DFT results

Formula; Space group; System; Theory; Calculated E_g [eV]; measured
half-Heusler HfNiSi; -; -2.25% biaxial strain in the (001) plane; rSCAN; 0.74; -
orthorhombic LaScO₃; -; -; vdW-DF; 4.01; band gap 6.0 eV (onset of optical conductivity)
MgO; Fm3̄m, #225; +0.75% uniaxial strain along [110]; GW (G0W0 from PBE); 6.80; unstrained MgO (rock-salt, Fm-3m): band gap 8.0 eV (approximate value)
ordered In₀.₅Ga₀.₅Sb; P3m1, #156; -2% biaxial strain in the (0001) plane; WC; 0.00; unstrained In0.5Ga0.5Sb (alloy, F-43m): band gap 0.43 eV